Computed values

Task: estimate the r2SCAN+U result for Cr1 Mn6 O7 (P-4m2, no. 115).
Answer: volume per atom 13.0 Å³ per atom

Task: estimate the r2SCAN+rVV10 result for HgNiSe2 (R-3m).
Answer: volume per atom 19.7 Å³ per atom

Q: What does r2SCAN meta-GGA give for PdRuMoO6 (P-1) (remark: the magnetic order is undecided)?
A: The total magnetic moment per atom is 0.22 μB per atom.

Task: estimate the r2SCAN meta-GGA result for In3 O6 W1 (P2/m, no. 10).
Answer: mass per unit volume 6.44 g/cm^3, decomposition energy (negative if stable) 31 meV/atom, cohesive energy 5.06 eV atom⁻¹ and electronic density of states at the Fermi level N(EF) 0.03 per eV per atom

Q: What does r2SCAN meta-GGA give for rock-salt ZrN (Fm-3m, no. 225)?
A: The heat of formation is -1.94 eV atom⁻¹.
When it is measured, the formation enthalpy is -365.5 kJ/mol (298 K).

Q: What does r2SCAN meta-GGA give for Ga2 O5 Ru1 (P-1, no. 2)?
A: The mass per unit volume is 5.93 g/cm^3, the decomposition energy (negative if stable) is 114 meV/atom and the cohesive energy is 4.91 eV atom⁻¹.

Task: estimate the r2SCAN meta-GGA result for YFe2OsB2 (P6422).
Answer: calculated band-gap energy 0.00 eV

Task: estimate the r2SCAN meta-GGA result for B3 Cr2 La2 (C2/m, no. 12).
Answer: mass per unit volume 5.56 g/cm^3, decomposition energy (negative if stable) 95 meV/atom and electronic density of states at the Fermi level N(EF) 0.58 per eV per atom

Task: estimate the r2SCAN meta-GGA result for N2 Ti1 V1 (P6_3/mmc, no. 194).
Answer: heat of formation -1.60 eV atom⁻¹

Q: What does r2SCAN+rVV10 give for Cu2 Fe2 S5 W1 (P1, no. 1)?
A: The largest atomic magnetic moment is 3.14 μ_B and the saturation magnetisation μ_0M_s is 0.11 T.

Q: What does r2SCAN meta-GGA give for VAsO5 (P1)?
A: The G-modulus is 7 GPa and the E-modulus is 15 GPa.

Task: estimate the r2SCAN meta-GGA result for Ga2 Hf1 N5 Ta1 (Pca2_1, no. 29).
Answer: mass per unit volume 9.13 g/cm^3, decomposition energy (negative if stable) 76 meV/atom and cohesive energy 5.96 eV atom⁻¹

Q: What does OFR2 give for VMn3 (Immm)?
A: The largest atomic magnetic moment is 1.05 μ_B, the saturation magnetisation μ_0M_s is 0.47 T and the magnitude of the spin polarization at the Fermi level is 38 %.

Task: estimate the r2SCAN+rVV10 result for CrHfO5 (P4/n).
Answer: mass per unit volume 5.58 g/cm^3 and cohesive energy 6.09 eV atom⁻¹

Q: What does r2SCAN+rVV10 give for O2 Zr1 (P2_1/m, no. 11) (spin-paired calculation)?
A: The heat of formation is -3.78 eV atom⁻¹.
Experimentally, O2 Zr1 (monoclinic, P21/c) has a formation enthalpy of -261.5 kcal/mol (298 K).

Q: What does r2SCAN+rVV10 give for W3O3I5 (P21/c) (no spin)?
A: The volume per atom is 28.0 Å³ per atom.

Task: estimate the r2SCAN+rVV10 result for Bi5 Ga3 (Pmn2_1, no. 31).
Answer: heat of formation 0.03 eV atom⁻¹

Task: estimate the r2SCAN meta-GGA result for Ga1 H7 Rb1 Sm1 (P-1, no. 2).
Answer: volume per atom 14.8 Å³ per atom

Q: What does r2SCAN+rVV10 give for Cr1 P1 (Pnma, no. 62)?
A: The total magnetic moment per atom is 0.00 μB per atom.

Task: estimate the r2SCAN meta-GGA result for Mn2 O1 Ti4 (Fd-3m, no. 227).
Answer: bulk elastic modulus 124 GPa

Task: estimate the diffusion Monte Carlo on cohesion (with LDA's fixed nodes) result for Sb4B19O2N17Br5F (P1).
Answer: DMC cohesive energy 5.94 eV atom⁻¹

Task: estimate the r2SCAN+rVV10 result for AgGeSb2 (Pm).
Answer: mass per unit volume 6.87 g/cm^3, decomposition energy (negative if stable) 58 meV/atom, cohesive energy 3.15 eV atom⁻¹ and electronic density of states at the Fermi level N(EF) 0.13 per eV per atom

Q: What does r2SCAN meta-GGA give for Li2C2 (Immm)?
A: The volume per atom is 11.7 Å³ per atom.
Experiment gives it a volume of 11.99 Å³/atom (diffraction).

Q: What does r2SCAN meta-GGA give for Zr6AlGe (P-4)?
A: The volume per atom is 21.6 Å³ per atom.